Calculated properties

When TiNiSi-type MnCoSi (+3% biaxial strain in the (001) plane) is calculated with optB88-vdW, the total magnetic moment per atom is 1.1 Bohr magnetons per atom.
We ran DFT-r2SCAN on trigonal InGeP (#156) (-0.75% biaxial strain in the (0001) plane) and found that its energy difference ΔE with respect to the unstrained lattice is 1.458 meV/atom and its mean in-plane normal stress in the tension-positive convention is -1.161 GPa.
When tetragonal NaAu3ZrTe4 (#111) is calculated with WC (remark: doubtful: it includes the strain energy of another functional's geometry), the E − E(P-43m ordering) is 116.3 meV/atom.
We ran DFT-PBEsol on monoclinic CaZn3O4 (#8) (P1 order with 46% unlike pairs) and found that its volumetric mass density is 4.797 g/cm³, its mean nearest-neighbor separation is 1.998 angstrom, its a is 10.56 angstrom, its b-axis lattice constant is 6.734 angstrom, its unit-cell parameter c is 7.845 angstrom and its conventional unit-cell parameter β is 131.9 °.
When Ti3Pd2PtGe2Si (Amm2) is calculated with DFT-r2SCAN, the reflectance (589 nm) is 44.43 %, the real refractive index (589 nm) is 3.479, the extinction coefficient at 589 nm is 2.231, the real refractive index (193 nm) is 1.693 and the extinction coefficient at 193 nm is 2.055.
When Mn3Co2PtNi2 (Fmm2) (+2.4% biaxial strain in the (001) plane, other dimensions held) is calculated with HSEsol (remark: doubtful: the run may have ended in a false, metastable or unconverged electronic or spin state), the DOS within ~0.4 eV of EF is 0.340 states/eV per atom and the maximum spin magnetic moment on a single atom is 4.035 μB.
When monoclinic C3H5AuClN (#11) is calculated with rVV10, the volume is 12 Å³/atom.
When orthorhombic V2Pt3 (#63) (on the lattice of V2Ni3) is calculated with PBEsol+SOC, the DOS within ~0.2 eV of EF is 0.712 states/eV per atom.
We ran PET-OMAD-S (machine-learned potential) on trigonal HfV3Pb2C2 (#156) (remark: without LO-TO splitting) and found that its ω_max(Γ) is 649 cm^-1.
We ran HSEsol on trigonal ZrCo2P2 (#164) and found that its DOS within ~0.2 eV of EF is 0.513 states/eV per atom.
As measured, LaCuO3 (R-3c) has a volume of 11.54 Å³/atom (diffraction). We ran DFT-PBEsol on LaCuO3 (R-3c) and found that its volume is 11 Å³/atom.
We ran DFT-r2SCAN on monoclinic NaAuS2 (#12) and found that its formation enthalpy is -0.6 eV/atom.
We ran DFT (LDA) on beta-SrGeP2O8 and found that its theoretical electronic band gap is 4.4 eV.
We ran AM05 on monoclinic FePt2Pd6 (#12) (+4.5% shear strain between [001] and [010]) and found that its DOS within ~0.2 eV of EF is 1.109 states/eV per atom, its spin polarization P close to the Fermi level is -8.62 % and its maximum spin magnetic moment on a single atom is 3.261 μB.
When Na2SnSeTe (P21/m) is calculated with DFT-PBEsol, the real refractive index (589 nm) is 3.047, the extinction coefficient at 589 nm is 0.492, the real refractive index (193 nm) is 1.261 and the extinction coefficient at 193 nm is 1.697.
We ran SCAN on Ga5Al3TeSe7 (P3m1) (-1.5% biaxial strain in the (0001) plane) and found that its electron effective mass is 0.58 m₀.
We ran GLLB-SC on hexagonal PbCdSe2 (#186) and found that its reciprocal of the direction-averaged inverse hole effective mass is 1.307 m₀.
When rhombohedral MgH12TeO9 (#146) is calculated with GW (G0W0@HSE06), the theoretical lowest direct bandgap is 7.386 eV.
When trigonal Ta5W (#164) is calculated with DFT-PBEsol, the volume is 17 Å³/atom.
We ran DFT-r2SCAN on cubic Au2CoSn (#225) (remark: not the ground state; doubtful) and found that its volume is 18 Å³/atom.
When hexagonal YPt2Si (#194) is calculated with PET-OMat-S (machine-learned potential), the formation enthalpy is -1.1 eV/atom.
When MnVSe3 (P21/m) (+2.25% biaxial strain in the (001) plane, other dimensions held) is calculated with DFT-HSE06, the total magnetic moment per atom is 0.0 Bohr magnetons per atom.
We ran AM05 on Y3AlO6 (R3) and found that its electron effective mass is 0.57 m₀.
When rhombohedral calcium fluorotitanate (#148) is calculated with DFT-PBEsol, the median optical transition energy is 9.479 eV.
When HT-copper cyanide (#160) (on the lattice of AgCN) is calculated with HSE06+D3 (remark: doubtful: it relaxed to a cell whose proportions differ from the given one's by over 8%), the bulk modulus K is 8 GPa.
When tetragonal BaLa2Nb2O9 (#139) is calculated with PET-MAD-S 1.6+D3(BJ) (machine-learned potential), the volume is 14 Å³/atom.
When tetragonal Fe3Co4Si (#123) is calculated with PBEsol+SOC, the theoretical electronic band gap is 0.0 eV.
We ran DFT-HSE06 on tetragonal HfMn2As2 (#139) (+0.5% biaxial strain in the (110) plane) and found that its theoretical electronic band gap is 0.0 eV.
We ran PET-OMat-S (machine-learned potential) on monoclinic Ni2Ag2Cu3Al3 (#8) and found that its Hill shear modulus is 28.21 GPa, its isotropic Young's modulus in the Voigt–Reuss–Hill (VRH) scheme is 78.14 GPa, its Poisson's ratio (Hill) is 0.385, its aggregate compressional wave velocity VP is 4.616 km/s, its transverse elastic wave velocity in the polycrystal is 1.996 km/s and its θD from elastic constants is 277.4 K.
When paraguanajuatite (dibismuth triselenide) (+3% uniaxial strain along [1-100]) is calculated with HSE06+D3, the ⟨ε⊥⟩ is -0.901 %.
When hexagonal Ti3IrPdIn3 (#174) is calculated with DFT-r2SCAN, the formation enthalpy is -0.5 eV/atom.
When rhombohedral Rh2CoAgAl4 (#166) is calculated with rev-vdW-DF2 (remark: doubtful: it includes the strain energy of another functional's geometry), the formation enthalpy is -0.6 eV/atom.